Calculated properties

| Formula | Space group | Case | Method | Remark | Result | observed |
|---|---|---|---|---|---|---|
| VNbO₅ | P4/nmm, #129 | - | HSE06+D3 | - | strong-absorption edge at α = 10 × 10⁴ cm⁻¹ 4.299 eV; reflectance (589 nm) 13.30 %; RI at 589 nm 2.148; imaginary refractive index (589 nm) 0.000; RI at 193 nm 1.975; imaginary refractive index (193 nm) 1.029 | - |
| La5InSe4 | I4/m | -1% uniaxial strain along [110] | r2SCAN meta-GGA | - | D(E) averaged from about 0.2 eV below to about 0.2 eV above E_F 0.445 states/eV per atom; E_strain 0.809 meV atom⁻¹; axial stress under uniaxial loading (tensile positive) -0.831 GPa | - |
| dipotassium peroxide | Cmce, #64 | ε_[100] = +0.75%, uniaxial | DFT-LDA | - | calculated lowest direct band-gap energy E_dir 2.641 eV | - |
| Li3TaO4 | Pmn21 | at 7.5 GPa | PET-MAD-S 1.6 (machine-learned potential) | - | atomic volume 9.7 Å^3/atom | Li3TaO4 (C2/c) at ambient pressure: volume = 9.43 Å³/atom (293 K, diffraction) |
| C₁₄H₁₄N₄O₆ | P1̄, #2 | pressure: 0.5 GPa | DFT-LDA | - | average electron effective mass 4.24 m_e | - |
| Fe₂Pd | P3̄m1, #164 | with the lattice vectors of Fe₂Ni | HSE06 hybrid DFT | - | net spin moment 2.20 μB per atom | - |
| strontium hafnium oxide | Cmcm, #63 | ε_[100] = -2%, uniaxial | DFT (PBEsol) | - | average electron effective mass 0.54 m_e | - |
| SrW₂O₆ | C2/m, #12 | - | HSE06+BSE | - | E_b (lowest direct exciton) 1.187 eV; lowest bright exciton energy 1.674 eV; strong-absorption edge at α = 10 × 10⁴ cm⁻¹ 2.025 eV | - |
| NbMnAl | P6₃/mmc, #194 | - | r2SCAN meta-GGA | doubtful | polycrystalline shear modulus in the Voigt-Reuss-Hill approximation 70.45 GPa; E_VRH 177.9 GPa; single-crystal elastic constant C11 253.6 GPa; single-crystal elastic constant C12 87.94 GPa; single-crystal elastic constant C13 56.19 GPa; single-crystal elastic constant C33 222.5 GPa | - |
| NiAgCu₁₂Ge₂ | Imm2, #44 | - | PET-OMat-S (machine-learned potential) | - | atomic volume 12.6 Å^3/atom | - |
| copper thiogallate | F4̄3m, #216 | - | SevenNet-0 (machine-learned potential) | - | aggregate shear-wave velocity V_S 2.200 km/s; Debye temperature derived from elastic moduli 273.8 K | CuGaS2 (I-42d): Debye temperature = 356 K (limit T to 0 K) |
| Ag3InSnBi | R3 | - | DFT-LDA | - | D(E) averaged from about 0.2 eV below to about 0.2 eV above E_F 0.358 states/eV per atom | - |
| Sr₄Hf₃O₁₀ | I4/mmm, #139 | +1% biaxial strain in (110), no Poisson relaxation | MACE-MPA-0 (machine-learned potential) | - | E_strain 3.020 meV atom⁻¹; mean biaxial stress (tension positive) 3.208 GPa | - |
| CuSnSiP₃ | Cm, #8 | - | r2SCAN meta-GGA | - | ΔE_f -0.13 eV/atom | - |
| CdSnO3 | R-3c | +1% biaxial strain in the (0001) plane | HSE06 hybrid DFT | - | calculated VBM–CBM gap 2.34 eV | unstrained CdSnO3 (Pnma): band gap = 3.0 eV (powder) |
| PtGe2 | Pnnm | - | HSE06 hybrid DFT | - | atomic volume 17.5 Å^3/atom | volume = 17.39 Å³/atom (diffraction) |
| NbRu₃ | I4/mmm, #139 | ε_[001] = -2.4%, uniaxial | optB88-vdW | - | D(E) averaged from about 0.2 eV below to about 0.2 eV above E_F 1.127 states/eV per atom; avg. Fermi velocity v_F 4.245 10⁵ m/s; E_strain 7.099 meV atom⁻¹; axial stress under uniaxial loading (tensile positive) -5.741 GPa | - |
| Ba₂ScBiO₆ | R3̄, #148 | - | TPSS | - | ΔE_f -2.52 eV/atom | - |
| Pb₃Si₃N₈ | P6̄, #174 | ε_biax = -1.6% in the (0001) plane | DFT (PBEsol) | - | E_strain 5.636 meV atom⁻¹; mean biaxial stress (tension positive) -4.013 GPa | - |
| TaW2B4 | Immm | - | EV93 | - | D(E) averaged from about 0.2 eV below to about 0.2 eV above E_F 0.303 states/eV per atom | - |
| LiAlPb₂O₆ | R3, #146 | - | DFT (PBEsol) | - | ΔE_f -1.65 eV/atom | - |
| Pb4SSe2Te | Imma | Imma order with 62% unlike pairs | DFT (PBEsol) | - | bulk modulus B_0 52 GPa | - |
| ordered Hg₀.₅Mg₀.₅Te | P6₃mc, #186 | - | PBE0 | - | calculated VBM–CBM gap 1.66 eV | - |
| AlSH | P1, #1 | - | evGW@r²SCAN | - | calculated VBM–CBM gap 3.96 eV | - |